Calculated properties

At the GGA-PBEsol level, gallium sulfide (GaS) (space group No. 58) shows a volume per atom of 22.0 Å^3/atom. In the lab, GaS (P63/mmc) shows a volume of 21.57 Å³/atom (diffraction).
At the r²SCAN level, Sr4CaTe5 (space group I4/mmm) shows a volume per atom of 36.7 Å^3/atom.
At the r2SCAN+D3(BJ) level, PN (space group No. 1) shows a volume per atom of 20.3 Å^3/atom.
At the r²SCAN level, HfTa3Ga4Sb4 (space group I4mm) (remark: without LO-TO splitting) shows an ω_max(Γ) of 230 cm-1.
According to PET-OMAD-S+D3(BJ) (machine-learned potential), ScSI (space group No. 166) has a volume per atom of 25.0 Å^3/atom.
According to GGA-PBEsol, ordered ReAs₁.₅P₂.₅ (space group No. 1) (remark: without LO-TO splitting) has an ω_max(Γ) of 481 cm-1.
According to EV93, ordered Mg₀.₈Zn₀.₂S (space group No. 87) has an average electronic part of the relative permittivity of 5.641, a n_avg (long-wavelength limit, mean over directions) of 2.375 and a Δn (n_e − n_o) of 0.019.
At the DFT-LDA level, RbNaTeI₆ (space group No. 149) shows a heat of formation of -1.00 eV atom⁻¹.
At the HSE level, barium tantalum nitride (BaTaN₃) (space group No. 63) shows a volume per atom of 17.8 Å^3/atom.
According to HSE, intermetallic Ti₄RhPd (space group No. 123) (under biaxial strain of -2% in the (001) plane) (remark: without LO-TO splitting) has an ω_max(Γ) of 344 cm-1.
According to HSE, LaHS₂ (space group No. 11) has a lowest zone-center optical phonon frequency (negative if imaginary) of 70.04 cm-1.
At the GGA-PBEsol level, BeZnCdS₂Se (space group No. 4) shows a K_0 of 73 GPa.
According to GGA-PBEsol, Sr2Ni3P4 (space group P-4m2) has a K_0 of 109 GPa.
According to r²SCAN, intermetallic TiMo₇ (space group No. 123) (under biaxial strain of -2% in the (001) plane) has a perpendicular strain ε_⊥ along the (001) normal of 1.393 %.
According to DD-r2SCANH, Ba2Ta2O7 (space group Imma) (+3.6% shear strain between [001] and [010]) has a computed lowest direct band-gap energy E_dir of 5.396 eV.
At the GLLB-SC level, BaSI (space group No. 71) shows a computed lowest direct band-gap energy E_dir of 4.638 eV.
According to HSE06+D3(BJ), ZrSn₂S₃Se₃ (space group No. 156) has a volume per atom of 23.0 Å^3/atom.
At the SevenNet-0 (machine-learned potential) level, Ba₄O₃F (space group No. 221) (remark: without LO-TO splitting) shows an ω_max(Γ) of 190 cm-1.
According to GGA-PBEsol, Lu₂Hf₂O₅Se₂ (space group No. 139) has a heat of formation of -3.00 eV atom⁻¹.
At the r²SCAN level, intermetallic AgInAu₂Sn₂ (space group No. 160) shows a c-axis resistivity–mean free path product of 15.18 10⁻¹⁶ Ω m².
According to PET-OMAD-S (machine-learned potential), Pb₂Zn₂S₃Se (space group No. 160) has a heat of formation of -0.49 eV atom⁻¹.
At the r²SCAN level, orthorhombic Cu₂GeSe₃ (space group No. 44) shows a maximum first-shell bond length around germanium of 2.505 Å.
At the vdW-DF2 level, low-pressure Mg₃BN₃ shows a computed lowest direct band-gap energy E_dir of 1.485 eV.
At the PET-OMat-S+D3(BJ) (machine-learned potential) level, SrPbN2 (space group I-42d) shows a heat of formation of -0.06 eV atom⁻¹.